PBEsol run on cubic aluminum fluoride (#221) finished: V/N = 12 Å3/atom; vs observed: AlF3 (R-3c): volume = 10.92 Å³/atom (diffraction)
r2SCAN+rVV10 run on monoclinic ordered Sn0.5Ge0.5Sb2Te4 (#8), ultrathin sheet, 1-layer (remark: doubtful: it includes the strain energy of another functional's geometry) finished: formation energy per atom = -0.1 eV per atom
LDA run on monoclinic gold monoselenide (#12), (010) surface plane, 7.5 Å thick film finished: average nearest-neighbor distance ⟨dNN⟩ = 2.495 Å, slab thickness between the outermost nuclei = 5.404 Å, shortest nearest-neighbor distance = 2.458 Å
PET-OMAD-S (machine-learned potential) run on trigonal CNbTa (#156), neutral native tantalum interstitial (Ta_{i}), supercell size: 27 atoms, reference: pure elements finished: defect formation energy = 7.1 eV
PBEsol run on tetragonal Cu2HgSe4Si (#82), germanium incorporated on the silicon sublattice (Ge_{Si}), 1/4 substitution finished: substitution energy E_sub = 0.3 eV
PBE run on cubic ordered AuAl0.5Ga1.5 (#224) (remark: doubtful) finished: density of states within about 0.4 eV of the Fermi energy = 0.335 states/eV per atom
PBEsol run on S3Se3Sn2Zr, ultrathin sheet finished: directionally averaged hole effective mass (harmonic mean) = 0.313 m_0, alloy formation energy referenced to the corresponding ZrSn2S6 and ZrSn2Se6 sheets = -5.449 meV/atom
PBEsol run on orthorhombic MoW2 (#67) finished: density of states within about 0.2 eV of the Fermi energy = 0.511 states/eV per atom
r2SCAN+rVV10 run on monoclinic indium monosulfide (#12), neutral native sulfur interstitial (S_{i}), +1% biaxial (001) strain, 36-atom supercell, In-rich conditions (remark: doubtful: it includes the strain energy of another functional's geometry) finished: defect formation energy = 2.3 eV
r²SCAN run on CsKSn4Cl10 (I422) finished: volumetric mass density = 3.453 g/cm³, average nearest-neighbor distance ⟨dNN⟩ = 2.735 Å, cell parameter a = 8.095 Å, unit-cell edge length c = 14.70 Å, average nearest-neighbor distance around K (CN = 10) = 3.482 Å, average nearest-neighbor distance around Cs (CN = 10) = 3.582 Å
MACE-MPA-0+D3(BJ) (machine-learned potential) run on tetragonal ordered Hf0.5Zr0.5SiO4 (#82) finished: V/N = 10 Å3/atom
PBE run on TaNbP2 (P-6m2) finished: cell parameter a = 3.325 Å, unit-cell edge length c = 6.677 Å, volumetric mass density = 8.721 g/cm³, average nearest-neighbor distance ⟨dNN⟩ = 2.543 Å, shortest nearest-neighbor distance = 2.542 Å
PBEsol run on alpha-Si3N4 (P31c), neutral N vacancy (site 1 of 4), 28-atom cell, N-rich (remark: doubtful) finished: defect formation energy = 5.7 eV
PBEsol run on rhombohedral ordered Sc0.5Ga0.5N (#166), (10-10) surface plane, 5.4 Å thick film finished: EA = 2.7 eV
PBE run on tetragonal AlGaTi (#119), nickel incorporated on the aluminum sublattice (Ni_{Al}) (next to 8 Al and 4 Ti), 1/8 substitution finished: cell parameter a = 3.926 Å, unit-cell edge length c = 24.28 Å, doped-site bond distance d_avg, averaged over the 12 nearest neighbours = 2.763 Å, relative change in volume per atom = -1.619 %
PET-MAD-S 1.6 (machine-learned potential) run on rhombohedral ordered Ba2Hg0.5Cd0.5Sn (#166) finished: elastic constant C44 = 15.72 GPa, VRH Poisson's ratio = 0.251, aggregate compressional wave velocity VP = 2.920 km/s, speed of sound (shear waves, polycrystal) = 1.685 km/s, Debye temperature from elastic constants = 166.1 K